Benchmark for Li2CuSn (F-43m)

Lattice constant a
- calculated, DFT (PBEsol): 6.215 Å
- calculated, DFT (r2SCAN): 6.251 Å
- experiment: 6.279 Å (powder X-ray diffraction)
- experiment: 6.282 Å (diffraction)

Volume
- calculated, DFT (LDA): 14.4 Å³/atom
- calculated, PET-OMat-S (machine-learned potential): 15.58 Å³/atom
- calculated, PET-OMAD-S (machine-learned potential): 14.95 Å³/atom
- calculated, DFT (PBEsol): 15.01 Å³/atom
- calculated, DFT (PBE): 15.69 Å³/atom
- calculated, PET-MAD-S 1.6 (machine-learned potential): 15.24 Å³/atom
- calculated, r2SCAN+rVV10: 15.12 Å³/atom
- calculated, DFT (r2SCAN): 15.31 Å³/atom
- calculated, rVV10: 16.04 Å³/atom
- experiment: 15.49 Å³/atom (diffraction)